First-principles data

CsNaPdH2 (R3m) was studied in N12, where its calculated E_gap equals 1.76 eV. MgZr₃ (P6₃/mmc, #194) was studied in HSE06 hybrid DFT, where its calculated E_gap equals 0.00 eV. FrI₄Rb₃ (Cmmm, #65) was studied in r2SCAN meta-GGA, where its calculated E_gap equals 4.29 eV. Within WC, Cs2NaLiTe2 (P-4m2) is found to have a calculated E_gap of 2.22 eV. IrO₄Ru (Cmmm, #65) ((1,1) superlattice) was studied in r2SCAN+D3(BJ), where its calculated E_gap equals 0.00 eV. Ge₆Si₃Sn (Cm, #8) (2 GPa) was studied in DD-PBE0, where its calculated E_gap equals 0.62 eV. AlGaIn₂O₆ (P-6m2, #187) ((0001) plane strained biaxially by +2.4%, remaining dimensions unchanged) was studied in PBE0, where its calculated E_gap equals 3.79 eV. Within DFT (PBEsol), FLaTe (C2/m, #12) is found to have a calculated E_gap of 0.93 eV. Al₂N₇Sc₅ (R-3m, #166) was studied in DFT (PBEsol), where its calculated E_gap equals 0.19 eV. Within HSE06 hybrid DFT, BIrNi₂Zn (P4/mmm, #123) is found to have a calculated E_gap of 0.00 eV. AgCl₆IrTl₂ (P-3m1, #164) was studied in DFT (PBEsol), where its calculated E_gap equals 1.69 eV. Within DD-PBE0+SOC, F₄LaLu₃O₄ (Imm2, #44) is found to have a calculated E_gap of 5.17 eV. Within HSE12s+SOC, Hf2S (P63/mmc) (+1.2% biaxial strain in the (10-10) plane) is found to have a calculated E_gap of 0.00 eV. Within vdW-DF3-opt1, Al₄As₃In₂P₃ (P3m1, #156) is found to have a calculated E_gap of 0.76 eV. Ba₄GeO₈Si (Pmn2₁, #31) was studied in DD-RSH-CAM+SOC, where its calculated E_gap equals 7.83 eV. InNb₆Sn (Pm-3, #200) (+1% uniaxial deformation along [001]) was studied in HSE06 hybrid DFT, where its calculated E_gap equals 0.00 eV. Ir₂LaP₂ (I4/mmm, #139) (6 GPa) was studied in r2SCAN meta-GGA, where its calculated E_gap equals 0.00 eV. GaB4As4Sb (I-4) was studied in DSH, where its calculated E_gap equals 1.55 eV. C₂Ge₅Sn (R3m, #160) (biaxial ε∥ = -0.75%, (0001) plane) was studied in HSE06 hybrid DFT, where its calculated E_gap equals 0.00 eV. Ni₃Pt (R-3m, #166) (+4.5% shear deformation between [1-100] and [0001]) was studied in HSE06 hybrid DFT (remark: doubtful: the cell isn't fully relaxed), where its calculated E_gap equals 0.00 eV. Within PBEsol+D3(BJ), Hg₂Te₃Zn (I2₁2₁2₁, #24) is found to have a calculated E_gap of 0.00 eV. delafossite PdCoO2 (R-3m) (-0.75% uniaxial strain along [1-100]) was studied in mTASK, where its calculated E_gap equals 0.00 eV. Experimentally, unstrained PdCoO2 (delafossite, R-3m) has a band gap of 0 eV (metallic, no gap). CdInLiSe₃ (Cm, #8) (biaxial ε∥ = +1.2%, (001) plane) was studied in r2SCAN meta-GGA, where its calculated E_gap equals 1.53 eV. Within DFT (PBEsol), Bi₂S₃SbSc₆ (C2/m, #12) (+1.6% uniaxial deformation along [010]) is found to have a calculated E_gap of 0.00 eV. Within PBE0, MgVI4 (R-3m) (+2.4% uniaxial strain along [11-20]) (remark: doubtful: the k-points may have missed a band edge, or a crossing of bands) is found to have a calculated E_gap of 4.39 eV. Within HSE06 hybrid DFT, CuLiZr₄ (Cmmm, #65) is found to have a calculated E_gap of 0.00 eV. Within HSE06 hybrid DFT, BaNiO₃ (barium nickelate) (P6₃mc, #186) (+1.6% uniaxial deformation along [1-100]) is found to have a calculated E_gap of 3.16 eV. Al₄As₄GaN (I-4, #82) was studied in HSE06 hybrid DFT, where its calculated E_gap equals 1.93 eV. Mg2CdSe2Te (Cmc21) (-1% uniaxial strain along [100]) was studied in HSE06 hybrid DFT, where its calculated E_gap equals 2.75 eV. Within HSE06+D3, HfS2 (R-3m) (-0.5% uniaxial strain along [0001]) is found to have a calculated E_gap of 1.84 eV. In the lab, unstrained HfS2 (hexagonal) shows a band gap of 2.0 eV (indirect). Within PBEsol+DMFT, CuNi₇ (Fm-3m, #225) (in the unit cell of Pd₇Cu) is found to have a calculated E_gap of 0.00 eV. PbZn3TeSSe2 (Cm) was studied in OFR2, where its calculated E_gap equals 1.25 eV.